Calculations on NaFeO$_{3}$ (Pm$\bar{3}$m) with r²SCAN+U yield a mean atomic volume of 10.4 Å3/atom.
With r2SCAN meta-GGA, we obtain for half-Heusler LiInSn (F-43m) a mean atomic volume of 25.2 Å3/atom. In experiments on it, the volume is 24.80 Å³/atom (diffraction).
With r2SCAN meta-GGA, we obtain for K$_{2}$ZnMnF$_{6}$ (Fm$\bar{3}$m) a mean atomic volume of 13.9 Å3/atom.
Calculations on TiVN$_{2}$ (Fd$\bar{3}$m) with r2SCAN meta-GGA yield a mean atomic volume of 9.3 Å3/atom.
With r2SCAN meta-GGA, we obtain for cotunnite-type magnesium dihydride a mean atomic volume of 8.2 Å3/atom. In the lab, MgH2 (P42/mnm) shows a volume of 10.27 Å³/atom (diffraction).
With GGA-PBEsol, we obtain for PaOs$_{2}$IrB$_{2}$ (Cmmm) a mean atomic volume of 13.1 Å3/atom.
Calculations on YFe4N4 (I4/m) with r2SCAN meta-GGA yield a mean atomic volume of 10.8 Å3/atom.
With r2SCAN meta-GGA, we obtain for SrCaMgIn$_{7}$ (Pmm2) a mean atomic volume of 28.0 Å3/atom.
With r²SCAN+U, we obtain for Ni$_{9}$O$_{8}$F$_{2}$ (C2/m) a mean atomic volume of 9.7 Å3/atom.
With r2SCAN meta-GGA, we obtain for CsAgC$_{2}$ (P4/mmm) a mean atomic volume of 30.4 Å3/atom.
Calculations on HgCd$_{2}$F$_{6}$ (I4/mmm) with HSE06 hybrid DFT yield a mean atomic volume of 13.6 Å3/atom.
Calculations on Li$_{2}$Ni$_{3}$GeO$_{6}$ (P2/m) with r²SCAN+U yield a mean atomic volume of 9.0 Å3/atom.
With r2SCAN meta-GGA, we obtain for LiLa$_{2}$BiO$_{6}$ (P2$_{1}$/c) a mean atomic volume of 13.7 Å3/atom.
Calculations on MgHf$_{2}$Al$_{3}$ (P6$_{3}$/mmc) with GGA-PBE yield a mean atomic volume of 18.2 Å3/atom.
With PBE0, we obtain for β1-ThK2F6 a mean atomic volume of 16.2 Å3/atom.
Calculations on K2LaS4Cl (I-42d) with r2SCAN meta-GGA yield a mean atomic volume of 28.6 Å3/atom.
With r2SCAN meta-GGA, we obtain for LuCu$_{2}$ScS$_{4}$ (Pmc2$_{1}$) a mean atomic volume of 18.9 Å3/atom.
Calculations on Sr$_{3}$CoO$_{5}$ (R3m) with r²SCAN+U yield a mean atomic volume of 15.3 Å3/atom.
Calculations on strontium bromoiodide (SrIBr) (P4/nmm) with HSEsol yield a mean atomic volume of 33.5 Å3/atom.
Calculations on Li2NiSi (F-43m) with r2SCAN meta-GGA yield a mean atomic volume of 11.4 Å3/atom.
Calculations on BaEuNb2O6 (P4/mmm) with r2SCAN meta-GGA yield a mean atomic volume of 13.4 Å3/atom.
Calculations on TaMoB$_{2}$ (Amm2) with r2SCAN meta-GGA yield a mean atomic volume of 10.8 Å3/atom.
With GGA-PBE, we obtain for Cs2AuSn2 (I-4) a mean atomic volume of 46.5 Å3/atom.
Calculations on Cs2CuO2 (I4/mmm) with r2SCAN meta-GGA yield a mean atomic volume of 26.2 Å3/atom. In the lab, it shows a volume of 23.03 Å³/atom (diffraction).
Calculations on LaNiZn (P$\bar{6}$2m) with GGA-PBE yield a mean atomic volume of 20.1 Å3/atom.
With r²SCAN+U, we obtain for CrMoO$_{4}$ (Pc) a mean atomic volume of 10.5 Å3/atom.
With r2SCAN meta-GGA, we obtain for lithium iron dioxide (LiFeO$_{2}$) (Pmmn) a mean atomic volume of 8.9 Å3/atom.
Calculations on NaCuSe$_{2}$ (Pnnm) with r2SCAN meta-GGA yield a mean atomic volume of 22.6 Å3/atom.
With r²SCAN+U, we obtain for LiAgCrF6 (C2) a mean atomic volume of 11.9 Å3/atom.
Calculations on YFe$_{7}$Al$_{5}$ (Imm2) with GGA-PBE yield a mean atomic volume of 13.9 Å3/atom.
With r²SCAN+rVV10, we obtain for CrOF (Cmcm) a mean atomic volume of 11.9 Å3/atom.
With GGA-PBE, we obtain for elpasolite Rb$_{2}$NaFeF$_{6}$ a mean atomic volume of 16.1 Å3/atom. As measured, it has a volume of 15.15 Å³/atom (293 K, diffraction).